Computed values

When cubic lithium antimonide (+0.8% uniaxial deformation along [110]) is calculated with PBEsol+D3, the electron effective mass is 0.36 m_e.
We ran mBJ on trigonal ordered Ga$_{0.25}$Al$_{0.75}$N in P3m1, #156 and found that its electron effective mass is 0.32 m_e.
We ran r²SCAN on cubic cadmium telluride (at 3 GPa) and found that its electron effective mass is 0.10 m_e. Experiment gives CdTe (zincblende, F-43m) at ambient pressure an electron mass of 0.11 m_e (300 K).
We ran GGA-PBEsol on cubic Li$_4$HCl$_3$ in Pm$\bar{3}$m, #221 and found that its electron effective mass is 0.51 m_e.
When NaCl-type barium telluride (+0.75% uniaxial deformation along [110]) is calculated with PBE+D3(BJ) (remark: doubtful), the electron effective mass is 0.37 m_e.
We ran GGA-PBEsol on AlSb in F-43m and found that its electron effective mass is 0.33 m_e. Measurements on it find an electron mass of 0.29 m_e (conductivity, X minima).
We ran GGA-PBEsol on CsAu3Te2 in P-3m1 (on the lattice of CsAu3Se2) and found that its electron effective mass is 0.23 m_e.
When 3C-gallium(III) phosphide (+1.2% (001) biaxial strain) is calculated with revPBE, the electron effective mass is 0.32 m_e. As measured, unstrained GaP (F-43m) has an electron mass of 0.35 m_e (298 K).
We ran GGA-PBEsol on zinc-blende SiGe in F-43m (-1.5% biaxial strain in the (001) plane) (remark: doubtful: the gap is so narrow that the bands may be inverted) and found that its electron effective mass is 0.27 m_e.
We ran WC on cubic strontium selenide (SrSe) in Fm$\bar{3}$m, #225 (in the CaSe lattice) and found that its electron effective mass is 0.31 m_e.
We ran LDA on alpha-quartz silicon dioxide and found that its electron effective mass is 0.60 m_e. In the lab, SiO2 (amorphous) shows an electron mass of 0.5 m_e (film, tunnelling effective mass, thermally grown thin oxide, Fowler-Nordheim tunnelling).
When tetragonal InAl$_2$Sb$_2$As in I$\bar{4}$m2, #119 is calculated with LDA, the electron effective mass is 0.04 m_e.
When trigonal CaZn$_2$As$_2$ in P$\bar{3}$m1, #164 is calculated with LDA, the electron effective mass is 0.22 m_e.
When wurtzite zinc(II) selenide in P6$_3$mc, #186 is calculated with GGA-PBE, the electron effective mass is 0.09 m_e. Experiment gives ZnSe (F-43m) an electron mass of 0.17 m_e.
When cubic NaLi$_2$P in Fm$\bar{3}$m, #225 is calculated with GGA-PBEsol, the electron effective mass is 0.31 m_e.
We ran GGA-PBE on tetragonal Sr$_2$ZnN$_2$ in I4/mmm, #139 and found that its electron effective mass is 0.32 m_e.